Computed values

- tetragonal Li2TlAsS4 (space group I-42m): DFT-PBEsol volume 21.7 Å³ per atom
- hexagonal La3Rh2Ga3 (space group P-62m): HSEsol volume 22.5 Å³ per atom
- monoclinic TaMoN2 (space group P2): DFT-HSE06 volume 10.3 Å³ per atom
- orthorhombic Rb2CuAuI4Br2 (space group Fmmm): DFT-HSE06 volume 39.2 Å³ per atom
- hexagonal BaGa4O7 (space group P6_3/m): HISS volume 12.6 Å³ per atom
- Sc5GeS5 (space group C2/m): DFT-HSE06 volume 19.7 Å³ per atom
- Ga3AlN4 (space group Cm): PET-OMat-S (machine-learned potential) volume 11.5 Å³ per atom
- trigonal K2Sr2Ge2O7 (space group P-3): DFT-r2SCAN volume 18.0 Å³ per atom
- MnCo (space group P-3m1): DFT-PBEsol volume 10.1 Å³ per atom
- rhombohedral Sc5CuSe2S6 (space group R3m): DFT-r2SCAN volume 21.9 Å³ per atom
- CoPtAl2 (space group P4/mmm): MS1 volume 12.9 Å³ per atom
- orthorhombic CsIO3 (space group Pmn2_1): DFT-PBEsol volume 19.7 Å³ per atom [measured: CsIO3 (R3m): volume = 20.37 Å³/atom (296 K, diffraction)]